Simulation summary

1. Ni7Ge2Si2 (P3m1, no. 156): MACE-MPA-0 (machine-learned potential) bulk elastic modulus 163 GPa
2. Mn2Ge (P6_3/mmc, no. 194), under uniaxial strain of -3% in the [0001] direction, other dimensions fixed: PBEsol mean NN distance 2.390 angstrom, minimum distance from Ge to its nearest neighbors 2.376 angstrom, maximum first-shell bond length around germanium 2.666 angstrom
3. SnSbAs2 (R3m, no. 160): BEEF-vdW mean density of states in a window of roughly ±0.2 eV centred on EF 0.565 states/eV per atom, average band velocity magnitude at EF 5.346 10⁵ m/s
4. Co3Ni3Ge2Si4 (Pm, no. 6): MACE-MPA-0 (machine-learned potential) (remark: without LO-TO splitting) highest-frequency Γ mode without LO–TO splitting 332 cm⁻¹
5. HfSiO4 (hafnium silicate) (Cmmm, no. 65), under biaxial strain of +2.4% in the (010) plane, other dimensions fixed: vdW-DF3-opt2 theoretical Eg (direct) 1.817 eV
6. MgSnSTe (Amm2, no. 38): PBEsol density 4.843 g/cm3, mean NN distance 2.657 angstrom, unit-cell parameter a 5.608 angstrom, lattice parameter b 5.982 angstrom, c-axis length 6.187 angstrom, Sn-site bond length averaged over the 6 nearest neighbours 2.963 angstrom
7. LuPd3Au (P-1, no. 2): PBEsol mean density of states in a window of roughly ±0.4 eV centred on EF 0.549 states/eV per atom, ΔE vs. Cm order 11.43 meV per atom
8. wurtzite zinc oxide, biaxially strained by -2.4% in the (10-10) plane: PBEsol atomic volume 11.6 Å^3/atom [experiment: unstrained ZnO (P63mc): volume = 11.80 Å³/atom (diffraction)]